Calculated properties

compound, space group, case, functional, remark, result, observed
Au8In2SnPbSb4, Cmmm, -, r2SCAN+SOC, -, DOS within ~0.4 eV of E_F 0.412 states/eV per atom, -
Li2ZnSi, F-43m, -, HSE06, -, calculated band gap E_g 0.56 eV, -
MgV5Ru6, -, "(001) thin film, ~13 Å slab cut parallel to {110} of the cubic parent structure, with Fe occupying the outermost Ru sites", r2SCAN, doubtful, net spin moment 0.02 μB/atom, -
Pt2FeNi2Si2, C2/m, -, PBEsol+DMFT, -, maximum dynamically screened moment of a d shell in the paramagnetic state 2.005 μ_B; highest instantaneous on-site magnetic moment of the d electrons 2.362 μ_B, -
Ca3Mg2In2 (1 0 0) surface, Immm, 9.3 Å thick layer, HSE06, -, E_vac − E_F 2.76 eV, -
In3As2Sb, P-3m1, "neutral Cu interstitial, 24-atom cell, from the pure elements", LDA, -, defect formation enthalpy ΔH_f 0.03 eV, -
CuAlGe (1 1 0) surface, F-43m, 4.1 Å thick layer, PBEsol, -, surface energy γ 1.09 J m⁻², -
SrTa2Nb2O6, P4/mmm, "Mo substituting for Ta, 1 in 6", r2SCAN+D3(BJ), -, DOS within ~0.4 eV of E_F 0.190 states/eV per atom; spin polarisation near the Fermi level -7.24 %; M_tot per cell 1.081 μ_B; largest atomic spin magnetic moment 0.760 μ_B, -
Mg6Si2N, Fm-3m, "Cd at the Mg position (Cd_Mg), sublattice concentration 1/48", r2SCAN+rVV10, -, DOS within ~0.4 eV of E_F 0.338 states/eV per atom, -
TiMoB4, P6/mmm, "neutral Mo vacancy, 24-atom cell, from the pure elements", rVV10, doubtful: it includes the strain energy of another functional's geometry, defect formation enthalpy ΔH_f 0.46 eV, -
Ca4MgTe3S2, Imm2, -, SCAN, doubtful: it includes the strain energy of another functional's geometry, "energy of mixing ΔE_mix (reference states: Ca4MgS5 and Ca4MgTe5, both in space group Immm) 62.18 meV atom⁻¹", -
CoNi3Cu2Al6, Amm2, -, r2SCAN, -, cell parameter a 2.865 angstrom; b-axis lattice constant 5.818 angstrom; lattice parameter c 17.29 angstrom, -
MgScNi (0 0 1) surface, Cmcm, 9.4 Å thick layer, PBEsol, -, E_vac − E_F 3.57 eV, -
cubic La2O3, Ia-3, "K at the La position (K_La) (site 1 of 2), sublattice concentration 1/16", r2SCAN, -, cell parameter a 11.41 angstrom; average distance from the dopant site to its 6 nearest neighbors 2.737 angstrom; relative change in volume per atom 0.932 %, -
HfZrTi2As2, Cmcm, -, r2SCAN, -, formation energy from the elements -1.06 eV per atom, -
V2CrB6, P6/mmm, -, r2SCAN, -, cell parameter a 5.153 angstrom; lattice parameter c 3.038 angstrom, -
MoAl, P4/nmm, "(100) surface, 4.8 Å film", HSE06, -, calculated band gap E_g 0.00 eV, -
Pd, Fm-3m, -, optB88-vdW, -, V/N 15.4 Å3/atom, volume = 14.71 Å³/atom (diffraction)
Nb5Mo7Pt2Al2, Pm, "neutral Mo-on-Al antisite (next to 7 Mo and 5 Nb), 32-atom cell, from the pure elements", PET-OMAD-S (machine-learned potential), -, defect formation enthalpy ΔH_f 1.09 eV, -
HfSiO4, I41/amd, "Na substituting for Hf, 16.7% Na", sX-LDA, -, calculated largest gap near E_F 3.373 eV; calculated energy of the lowest unoccupied state relative to the highest occupied state 0.000 eV; M_tot per cell 3 μ_B; largest atomic spin magnetic moment 0.516 μ_B, undoped HfSiO4 (amorphous): band gap = 6.0 eV
CaMg2Al2N4, Cm, -, PBEsol, -, compression modulus 133 GPa, -
LiBaInCl6 (11-20) surface, P312, 6.6 Å thick layer, HISS, -, calculated smallest valence-to-conduction band gap at the same k-point 5.350 eV, -
Ir3Cu, C2/m, -, r2SCAN, -, DOS within ~0.4 eV of E_F 0.854 states/eV per atom, -
Cs5HF4, I4/m, "neutral Cs vacancy (next to 4 F and 2 H), 30-atom cell", DD-RSH-CAM, -, calculated largest gap near E_F 4.651 eV; calculated energy of the lowest unoccupied state relative to the highest occupied state 1.577 eV; M_tot per cell 1 μ_B; largest atomic spin magnetic moment 0.577 μ_B, -